DFT results

Crystal; Symmetry; Case; Functional; Remark; Result; observed
Ti12FeCo3; C2/m; -3% biaxial strain in (001), no Poisson relaxation; r2SCAN; -; "density of states within about 0.4 eV of the Fermi level 1.036 states/eV per atom; energy relative to the unstrained cell 32.35 meV/atom; mean in-plane stress, positive in tension -11.29 GPa"; -
In6N2P3Sb; Pm; (010) in-plane biaxial strain of -0.5%; PBEsol; -; "density of states within about 0.4 eV of the Fermi level 0.108 states/eV per atom; energy relative to the unstrained cell 0.578 meV/atom; mean in-plane stress, positive in tension -0.679 GPa"; -
C12H16Cl2AuN4O2; P-1; +1.6% biaxial strain in (001), no Poisson relaxation; rVV10; doubtful: the average over energy may be far from the value at the Fermi level itself, and can even change the other way; density of states within about 0.4 eV of the Fermi level 0.074 states/eV per atom; -
Ba5Ga5Sn; P-6m2; +2.4% biaxial strain in the (0001) plane; r2SCAN; -; "density of states within about 0.4 eV of the Fermi level 0.366 states/eV per atom; energy relative to the unstrained cell 5.050 meV/atom; mean in-plane stress, positive in tension 0.419 GPa"; -
CaPd5AlGa; Cmcm; -; PBEsol; -; density of states within about 0.4 eV of the Fermi level 0.342 states/eV per atom; -
Au9Li2Cu; Cmmm; -; r2SCAN; -; density of states within about 0.4 eV of the Fermi level 0.258 states/eV per atom; -
TiV2SnS8; P2/m; -; optB86b-vdW; -; "density of states within about 0.4 eV of the Fermi level 0.557 states/eV per atom; spin polarisation near the Fermi level 59.77 %; largest spin moment on one atom 1.067 μB"; -
HfZr5C6; C2/m; +2.25% biaxial strain in the (100) plane, other dimensions held; r2SCAN; -; "density of states within about 0.4 eV of the Fermi level 0.142 states/eV per atom; energy relative to the unstrained cell 22.54 meV/atom; mean in-plane stress, positive in tension 11.88 GPa"; -
Ga5Al3N7As; P3m1; -; rVV10; -; density of states within about 0.4 eV of the Fermi level 0.094 states/eV per atom; -
Ba4Rh2AgAuN2; P4/mmm; ordered P4/mmm structure with 100% unlike-atom pairs; HSE06; -; density of states within about 0.4 eV of the Fermi level 0.341 states/eV per atom; -
V3Se4; P-1; +1.5% strain along [001], no Poisson relaxation; PBEsol; -; "density of states within about 0.4 eV of the Fermi level 0.652 states/eV per atom; largest spin moment on one atom 1.588 μB; energy relative to the unstrained cell 2.224 meV/atom; uniaxial stress, positive in tension 2.595 GPa"; -
Pb3Ag2Zn2P4; P-3m1; cell parameters taken from Ca3Ag2Zn2P4; PBEsol; -; density of states within about 0.4 eV of the Fermi level 0.151 states/eV per atom; -
BaSrGa2; C2; -; r2SCAN; -; "density of states within about 0.4 eV of the Fermi level 0.634 states/eV per atom; energy relative to the Cmcm order 3.592 meV/atom"; -
Ti2NbVO8; Pmmm; -; BLYP; -; "density of states within about 0.4 eV of the Fermi level 0.454 states/eV per atom; spin polarisation near the Fermi level 58.13 %; largest spin moment on one atom 1.303 μB"; -
Co6NiTa2V2; P3m1; (0001) in-plane biaxial strain of -4.5%; r2SCAN; -; "density of states within about 0.4 eV of the Fermi level 0.748 states/eV per atom; energy relative to the unstrained cell 80.08 meV/atom; mean in-plane stress, positive in tension -23.98 GPa"; -
Na2Fe2OSe2; I4/mmm; udud magnetic order; BLYP; -; "density of states within about 0.4 eV of the Fermi level 0.474 states/eV per atom; largest spin moment on one atom 3.444 μB; energy relative to the parallel start -8.297 meV per Fe atom"; Na2Fe2OSe2 (I4/mmm): ordered moment = 3 μB (powder, for Fe, 57Fe Mössbauer hyperfine field extrapolated to 0 K)
Fe12GaGe3; Imm2; alternating spin-up and spin-down (010) planes; PBEsol; -; "density of states within about 0.4 eV of the Fermi level 1.280 states/eV per atom; largest spin moment on one atom 1.687 μB; energy relative to the ferromagnetic start 109.3 meV per Fe atom; spin polarisation near the Fermi level 0.67 %"; -
ZrSnTe10; Amm2; -; rev-vdW-DF2; -; density of states within about 0.4 eV of the Fermi level 0.434 states/eV per atom; -
Hf7ZrC2N2; Pmm2; -; r2SCAN; -; density of states within about 0.4 eV of the Fermi level 0.443 states/eV per atom; -
Fe6Cu3PdNi2; P4/mmm; -; PBEsol; -; "density of states within about 0.4 eV of the Fermi level 0.816 states/eV per atom; spin polarisation near the Fermi level -48.60 %; largest spin moment on one atom 2.713 μB"; -
InBi4Se7; P-3m1; -; HSE06+D3(BJ); doubtful: the average over energy may be far from the value at the Fermi level itself, and can even change the other way; density of states within about 0.4 eV of the Fermi level 0.233 states/eV per atom; -
AuSnCo6In4; P3m1; -; r2SCAN; -; "density of states within about 0.4 eV of the Fermi level 0.667 states/eV per atom; spin polarisation near the Fermi level -45.54 %; largest spin moment on one atom 2.160 μB"; -
AgPSe; Pnma; (001) in-plane biaxial strain of -1.6%; PBEsol; -; "density of states within about 0.4 eV of the Fermi level 0.144 states/eV per atom; energy relative to the unstrained cell 2.512 meV/atom; mean in-plane stress, positive in tension -1.118 GPa"; -
Sn5Se6; R-3m; (0001) in-plane biaxial strain of -1%; LDA; -; density of states within about 0.4 eV of the Fermi level 0.450 states/eV per atom; -